Calculated properties

tetragonal Mg₂PdSn₂ (space group I4₁/amd) was studied in HSE06, where its theoretical E_gap equals 0.0 eV.

Within TM, rhombohedral VTi₃C₃N (space group R3m) is found to have a DOS within ~0.4 eV of EF of 0.334 states/eV per atom.

The (10-10) surface of CdZn2Se3 (space group P31m) (18.4 Å film) was studied in HSE12s+SOC, where its theoretical min. direct gap equals 2.330 eV.

The point defect Ni_Cu (site 1 of 3) in tetragonal Sc₂Cu₄Ga₃Al (space group P-4m2) (sublattice concentration 1/16) was studied in r2SCAN, where its ΔE_sub equals -0.3 eV.

monoclinic Zr₃ScFeCo₃ (space group C2/c) was studied in PBEsol (remark: doubtful: it relaxed to a cell whose proportions differ from the given one's by over 8%), where its cell volume per atom equals 15 A^3/atom.

A (110)-oriented surface of cubic MgZrIrIn (space group F-43m) (thickness t = 9.3 Å) was studied in r2SCAN, where its average nearest-neighbour interatomic distance equals 2.703 Å, its slab thickness d between the centres of the outermost atoms equals 9.009 Å and its shortest interatomic contact equals 2.621 Å.

Within r2SCAN, PtIrCu2Al6 (space group Cm) is found to have a DOS within ~0.4 eV of EF of 0.193 states/eV per atom.

Ru substituting for Si in ZrSiO4 (space group I41/amd) (1 in 8) was studied in HSE06, where its theoretical energy gap between occupied and unoccupied states equals 1.915 eV, its total magnetic moment per cell equals 2 μ_B and its max. atomic spin moment ms equals 1.089 μ_B.

Within LDA, the point defect Scᵢ⁰ in orthorhombic ScGaAlN₃ (space group Cmc2₁) (supercell size: 24 atoms) (remark: doubtful) is found to have a total magnetic moment per cell of 0.000 μ_B and a max. atomic spin moment ms of 0.000 μ_B.

A (001) film of MgV5Ru6 (about 13 Å thick ({110} on the underlying cubic axes)) was studied in vdW-DF3-opt1, where its DOS within ~0.2 eV of EF equals 0.922 states/eV per atom.

The (100) surface of AgAlO2 (space group Pna21) (10.7 Å film) was studied in r2SCAN, where its theoretical E_gap equals 1.0 eV. When bulk AgAlO2 (Pna21) is measured, the band gap is 2.95 eV (powder).

The point defect As_Al⁰ (site 1 of 3) in orthorhombic Ga₄Al₃P₄As₃ (space group Imm2) (supercell size: 28 atoms) was studied in r2SCAN, where its mean radial displacement of the defect's first coordination shell (positive outward) equals 0.123 Å and its maximum host-atom displacement equals 0.124 Å.